r²SCAN run on niningerite (MgS) finished: calculated smallest direct gap = 4.64 eV
r²SCAN run on Ca2Hf7O16 (R-3, no. 148) finished: highest zone-centre vibrational wavenumber excluding the longitudinal-optical (LO) shift = 799 cm-1, Raman scattering efficiency of the strongest peak in the 120–400 cm⁻¹ range = 48.1 10⁻⁹ per cm and steradian, area of the dominant Raman band in the 120–400 cm⁻¹ window normalised to the whole-spectrum area = 14 %, combined scattering efficiency of all Raman peaks from 120 to 400 cm⁻¹ (longitudinal optical phonons omitted) = 240.7 10⁻⁹ per cm and steradian
AMSET (on r2SCAN's bands) run on ZnSc2S4 thiospinel, wavelength: 470, thickness: 400, diameter: 20, bias: 0.8, gap: G0W0, bands: semilocal finished: photodiode electron mobility μn = 130.1 cm² V⁻¹ s⁻¹, μh (photodiode) = 31.6 cm² V⁻¹ s⁻¹
r²SCAN run on Ag2HfIn (311) (Fm-3m, no. 225) finished: WF = 4.15 eV
r2SCAN+U run on alpha-Cu3V2O8 (P-1, no. 2) finished: highest zone-centre vibrational wavenumber excluding the longitudinal-optical (LO) shift = 916 cm-1
r2SCAN, with independent particles run on Y2ThCo (Pnma, no. 62) finished: film k at 193 nm = 1.85, optical constant n of the film at a wavelength of 193 nm = 0.97
r²SCAN run on In4SbTe3 (I4/mmm, no. 139) finished: V/N = 29.6 Å3/atom
r2SCAN, for the best-conducting or the mean polarisation run on ZrNi4Zn (F-43m, no. 216) (remark: above a zero of ε1 at 0.30 eV that is too damped to count) finished: lowest plasmon energy (best-conducting or mean polarization) = 14.87 eV
optB86b-vdW run on GeSbTe3 (R3m) finished: V/N = 29.9 Å3/atom
r2SCAN+rVV10 run on MgSbF5 (C2/c, no. 15) finished: highest zone-centre vibrational wavenumber excluding the longitudinal-optical (LO) shift = 560 cm-1, Raman scattering efficiency of the strongest peak in the 120–400 cm⁻¹ range = 15.1 10⁻⁹ per cm and steradian, area of the dominant Raman band in the 120–400 cm⁻¹ window normalised to the whole-spectrum area = 10 %, combined scattering efficiency of all Raman peaks from 120 to 400 cm⁻¹ (longitudinal optical phonons omitted) = 52.3 10⁻⁹ per cm and steradian
r2SCAN+DMFT at 600 K with no U on the anions, paramagnetic, at long wavelengths run on Na3V3O8 (P-3, no. 147) finished: long-wavelength index of refraction from dynamical mean-field theory = 2.19
a photodiode's simulation (drift-diffusion from r2SCAN+rVV10 and HSE06, with an input set by hand) run on Sb2TeSe2 (R-3m, no. 166), wavelength: 780, thickness: 2500, diameter: 30, bias: 5, gap: HSE06, bands: semilocal, permittivity: 80 (remark: with an input set by hand) finished: photodiode f_3dB = 6.52 GHz, QE at 780 nm = 100 %, bandwidth × quantum efficiency = 6.52 GHz, J_sat = 1957.8 A/cm²
HSE run on CuGaGeS4 (I-4, no. 82) finished: minimum vertical separation between the two lowest conduction bands near the CBM (HSE06, up to 5 eV) = 0.90 eV
r2SCAN+rVV10 run on Ba3Ca3Sb2N2 (P63/mmc), (21-30) surface (remark: perhaps lowered by a distortion) finished: surface formation energy = 0.86 J/m2
HSE run on CaCu3Sn4O12 (Im-3, no. 204) finished: maximum phonon frequency ω_max at Γ (HSE06, no NAC) = 707 cm-1, dS/dΩ of the strongest Raman line with ω > 50 cm⁻¹ (HSE06) = 24.6 10⁻⁹ per cm and steradian, sum of HSE06 scattering efficiencies of all Raman peaks above 50 cm⁻¹ excluding longitudinal optical phonons = 93.5 10⁻⁹ per cm and steradian, area of the most intense Raman band as a percentage of the total spectral area (HSE06) = 26 %
HSE run on CsAg2Te3 (P21/m) finished: calculated VBM–CBM gap = 0.00 eV
r²SCAN run on LiCa4B3N6 (110) (Im-3m, no. 229) (remark: may be polar) finished: surface formation energy = 1.59 J/m2
isotropic Eliashberg theory in r2SCAN run on K2CdIn7 (P-4m2, no. 115) finished: isotropic Eliashberg Tc = 0.5 K
r²SCAN run on Ir2AuBe3 (P4/mmm, no. 123) finished: r2SCAN resistivity of a square wire of width 8 nm at 300 K = 11.5 uOhm cm
PBEsol, with HSE06's band energies run on chalcopyrite ZnSnP2 (I-42d) finished: weighted hole mobility μ(m*_DOS/me)^(3/2) = 220 cm² V⁻¹ s⁻¹, μh ⊥ c (tetragonal, trigonal or hexagonal) = 260 cm² V⁻¹ s⁻¹
r²SCAN run on Mg3WO6 (P21/c, no. 14) finished: calculated VBM–CBM gap = 3.64 eV
r2SCAN+rVV10, from the Fermi surface run on MgPdZn2 (I4/mmm, no. 139) finished: mean plasma frequency = 6.90 eV
r²SCAN run on Ba7Al4Ge9 (101) (Fmm2, no. 42) finished: surface formation energy = 0.62 J/m2
r²SCAN run on scheelite-type ScVO4 (I41/a) finished: bulk modulus B0 = 174 GPa; vs experiment: ScVO4 (zircon, I41/amd): bulk modulus 178 GPa (300 K, high-pressure powder XRD)